According to PET-OMAD-S (machine-learned potential), ordered In$_{0.75}$Al$_{0.25}$P$_{0.5}$Sb$_{0.5}$ [Cmm2, No. 35] has an atomic volume of 28.3 Å³ per atom.
At the DFT-LDA level, GaAl$_{3}$BSb$_{5}$ [R3m, No. 160] (remark: doubtful: it includes the strain energy of another functional's geometry) shows a ΔH$_{f}$ of 0.04 eV per atom.
When unstrained CaSe (Fm-3m) is measured, the smallest direct gap is 4.9 eV. According to hybrid DFT (HSE06), NaCl-type CaSe (+1.5% uniaxial deformation along [111], cell otherwise fixed) has a calculated minimum vertical band gap of 4.043 eV.
At the MS-PBEl level, intermetallic YScHf$_{2}$Ag$_{2}$ [P-1, No. 2] shows a DOS near E$_{F}$ (about ±0.4 eV) of 0.828 states/eV per atom.
According to HISS+SOC, intermetallic BaPdAgCd [R3m, No. 160] has a DOS near E$_{F}$ (about ±0.2 eV) of 0.413 states/eV per atom and a mean Fermi velocity ⟨v$_{F}$⟩ of 6.655 10⁵ m/s.
According to DFT (r2SCAN), CsRbCd2P2 [P4mm] (-0.8% biaxial strain in the (001) plane) has a frequency of the lowest Γ-point optical mode (negative values denote imaginary frequencies) of 60.68 cm-1.
According to BEEF-vdW, intermetallic Ti$_{2}$VCu [P4$_{2}$/mmc, No. 131] has an atomic volume of 14.7 Å³ per atom.
According to rVV10, LaIBr$_{2}$ [Cmc2$_{1}$, No. 36] (+2% uniaxial deformation along [100], cell otherwise fixed) (remark: without LO-TO splitting) has a highest Γ-point phonon frequency of 153 cm-1.
At the SevenNet-0 (machine-learned potential) level, PtNiGeSi [Pmm2, No. 25] (under 5 GPa pressure) (remark: without LO-TO splitting) shows a highest Γ-point phonon frequency of 417 cm-1.
At the DFT (r2SCAN) level, SrCuGe$_{3}$ (strontium copper germanide) [I4mm, No. 107] shows a ΔH$_{f}$ of -0.34 eV per atom.
At the PET-MAD-S 1.6 (machine-learned potential) level, TiNb$_{3}$C$_{2}$P$_{2}$ [P3m1, No. 156] (remark: without LO-TO splitting) shows a highest Γ-point phonon frequency of 557 cm-1.
According to BLYP, ordered InP$_{0.2}$Sb$_{0.8}$ [R3m, No. 160] (-3% equibiaxial strain in (0001)) has a DOS near E$_{F}$ (about ±0.2 eV) of 0.062 states/eV per atom, an E$_{strain}$ of 16.34 meV/atom and an average in-plane normal stress (+ tensile, − compressive) of -2.437 GPa.
According to DFT (PBEsol), In2GaAlP4 [P-4m2] has a bulk modulus B of 76 GPa.
At the hybrid DFT (HSE06) level, intermetallic BaSr$_{2}$Ca$_{3}$ [P4/mmm, No. 123] (remark: doubtful: it includes the strain energy of another functional's geometry) shows a ΔH$_{f}$ of 0.06 eV per atom.
At the DFT (r2SCAN) level, Hf2ZrTi3N6 [C2/m] (+1.6% uniaxial strain along [100]) shows an atomic volume of 10.8 Å³ per atom.
According to hybrid DFT (HSE06), ZrNb$_{2}$WP$_{4}$ (zirconium niobium tungsten phosphide) [Pmm2, No. 25] has an atomic volume of 15.9 Å³ per atom.
According to hybrid DFT (HSE06), BaSrCa$_{2}$P$_{2}$O [I4mm, No. 107] (-1% uniaxial deformation along [001]) has an atomic volume of 24.5 Å³ per atom.
At the hybrid DFT (HSE06) level, Nb$_{2}$ZnC (niobium zinc carbide) [P6$_{3}$/mmc, No. 194] (+2% equibiaxial strain in (10-10)) (remark: without LO-TO splitting) shows a highest Γ-point phonon frequency of 686 cm-1.
According to DFT (PBEsol), AgAlSiTeSe$_{3}$ [P1, No. 1] has a calculated band-gap energy of 1.75 eV.
According to LAK, Mo2GaC MAX phase [P63/mmc] (+2% uniaxial strain along [1-100], other dimensions held) has a DOS near E$_{F}$ (about ±0.2 eV) of 0.530 states/eV per atom.
According to SCAN, Ti4CrC4 [I4/m] (remark: doubtful: it includes the strain energy of another functional's geometry) has a ΔH$_{f}$ of -0.84 eV per atom.
According to hybrid DFT (HSE06), intermetallic MnGa$_{2}$In$_{6}$ [P-62m, No. 189] has a DOS near E$_{F}$ (about ±0.2 eV) of 0.417 states/eV per atom and a largest single-site spin moment (m$_{max}$) of 4.506 μB.
At the r2SCAN+rVV10 level, NaSnCl3 [Cmc21] shows an atomic volume of 27.4 Å³ per atom.
At the TASK level, CsZn2BO3Cl2 [R32] (under biaxial strain of -0.5% in the (0001) plane) shows a calculated minimum vertical band gap of 6.466 eV.